Simulation summary

[PBE+D3(BJ)] trigonal ordered TiS0.5Se1.5 (No. 156), on the lattice of Sn2SSe3 (remark: doubtful): D(E) averaged from about 0.2 eV below to about 0.2 eV above EF = 0.224 states/eV per atom
[PBE] InGaSc2N4 (R3m): volume = 14.3 A^3/atom
[PBEsol] orthorhombic nickel germanide (No. 62), +3% shear strain between [001] and [100]: calculated band gap = 0.00 eV
[PBE] tetragonal yttrium nickel borocarbide (No. 139), -1% uniaxial strain along [001]: unit-cell parameter a = 3.558 angstrom, lattice parameter c = 10.29 angstrom, density ρ = 6.114 g/cm^3, average distance from each atom to its closest neighbor = 1.859 angstrom, shortest Y nearest-neighbour distance = 2.516 angstrom, distance from Y to its farthest first-shell neighbor = 2.516 angstrom [measured: unstrained YNi2B2C (I4/mmm): a = 3.526 Å (298 K)]
[r2SCAN] orthorhombic Ba2LaTaO6 (No. 25), at 2 GPa (remark: doubtful: two programs disagree under PBEsol): me* = 1.91 m_e
[PBE] cubic platinum diphosphide (No. 205), on the lattice of PtAs2 (remark: doubtful: the gap is so narrow that the bands may be inverted): directional harmonic mean hole mass ⟨1/mh*⟩⁻¹ = 0.211 m_e
[PBE] orthorhombic HfWO5 (No. 31), -1.5% uniaxial strain along [001], other dimensions held: calculated band gap = 0.91 eV
[PBE] Sn2ZnSeTe2 (P3m1): density ρ = 5.734 g/cm^3, average distance from each atom to its closest neighbor = 2.836 angstrom, unit-cell parameter a = 4.326 angstrom, lattice parameter c = 11.38 angstrom, mean Zn-site bond distance (CN = 6) = 3.059 angstrom
[AM05] tetragonal TeSe2 (No. 96), +2% biaxial strain in the (110) plane: directional harmonic mean hole mass ⟨1/mh*⟩⁻¹ = 0.499 m_e
[PBEsol] filled skutterudite LaFe4Sb12, +0.75% biaxial strain in the (111) plane: D(E) averaged from about 0.4 eV below to about 0.4 eV above EF = 0.359 states/eV per atom, degree of spin polarisation around EF = -36.70 %, maximum spin magnetic moment on a single atom = 0.271 μB, E(ε) − E(0) = 1.343 meV atom⁻¹, direction-averaged in-plane stress σip (positive for tension) = 1.311 GPa
[PBE] TiVGa5 (Pmc21), -1% biaxial strain in the (010) plane: volume = 15.9 A^3/atom
[TPSS] hexagonal NbCo6Ge4Si2 (No. 187): calculated band gap = 0.00 eV
[PBE] cubic potassium hexahydridoplatinate (No. 225), -1.2% biaxial strain in the (110) plane: density ρ = 3.450 g/cm^3, average distance from each atom to its closest neighbor = 1.923 angstrom, shortest K nearest-neighbour distance = 2.881 angstrom, distance from K to its farthest first-shell neighbor = 2.937 angstrom, (110) out-of-plane strain = 0.920 %
[WC] Mg5HgSe5Te (P3m1): me* = 0.13 m_e
[PBEsol] rocksalt gallium nitride (No. 225): bulk elastic modulus = 232 GPa [measured: bulk modulus 208 GPa (NaCl type, high-pressure phase, equation-of-state fit, high-pressure X-ray diffraction)]
[r2SCAN] orthorhombic ordered Ga0.5Al0.5As (No. 31): heat of formation = -0.54 eV per atom
[r2SCAN] Zr2Fe3Ge (P63/mmc), spins alternating (0001) planes: D(E) averaged from about 0.4 eV below to about 0.4 eV above EF = 0.674 states/eV per atom, maximum spin magnetic moment on a single atom = 2.340 μB
[mBJ] AlBNSb (P-6m2): calculated band gap = 0.00 eV
[HSE06] hexagonal perovskite rubidium nickel chloride: magnetic moment = 0.40 μ_B/atom
[PET-OMat-S (machine-learned potential)] InGaAlAs3 (Cm): volume = 25.5 A^3/atom
[PBEsol] hcp cadmium, at 1.5 GPa: volume = 20.7 A^3/atom [measured: Cd (P63/mmc) at ambient pressure: volume 21.59 Å³/atom (diffraction)]
[PBEsol] monoclinic CSi7 (No. 6): D(E) averaged from about 0.2 eV below to about 0.2 eV above EF = 0.089 states/eV per atom
[PBEsol] PbF2 (P212121), +2.25% shear strain between [100] and [010]: E(ε) − E(0) = 1.104 meV atom⁻¹, shear component of the stress tensor = 0.904 GPa
[PBEsol] orthorhombic Pb2TiSnO6 (No. 25), +0.75% biaxial strain in the (001) plane: distance from Ti to its farthest first-shell neighbor = 2.038 angstrom, (001) out-of-plane strain = -0.871 %
[PBE] trigonal Zr2VN3 (No. 164), on the lattice of Zr2NbN3: D(E) averaged from about 0.2 eV below to about 0.2 eV above EF = 0.671 states/eV per atom, degree of spin polarisation around EF = 41.59 %, maximum spin magnetic moment on a single atom = 0.989 μB
[PBEsol] β-molybdenum disilicide, +1.6% uniaxial strain along [1-100]: E(ε) − E(0) = 3.834 meV atom⁻¹, uniaxial stress (+ tensile, − compressive) = 5.806 GPa
[rev-vdW-DF2] orthorhombic ordered MoS0.5Te1.5 (No. 44), -1% biaxial strain in the (010) plane (remark: doubtful): me* = 0.56 m_e
[PBE] orthorhombic hafnium silicate (No. 46), -0.5% uniaxial strain along [100]: calculated band gap = 4.46 eV [measured: unstrained HfSiO4 (amorphous): band gap 6.0 eV]
[SCAN] orthorhombic Sc2PI (No. 69), at 3 GPa: D(E) averaged from about 0.2 eV below to about 0.2 eV above EF = 0.521 states/eV per atom
[PBEsol] rhombohedral ordered Cd0.5Hg0.5S0.5Se0.5 (No. 160), -4.5% biaxial strain in the (0001) plane, other dimensions held: average distance from each atom to its closest neighbor = 2.485 angstrom, shortest Hg nearest-neighbour distance = 2.492 angstrom, distance from Hg to its farthest first-shell neighbor = 2.573 angstrom
[PBEsol] NiCu4 (R-3m), +3.6% shear strain between [1-100] and [0001] (remark: doubtful): shear component of the stress tensor = 1.856 GPa
[SevenNet-l3i5 (machine-learned potential)] rhombohedral ordered ScIn0.5Ga0.5O3 (No. 146): lowest Γ-point phonon frequency excluding acoustic modes (imaginary reported as negative) = 140.3 cm-1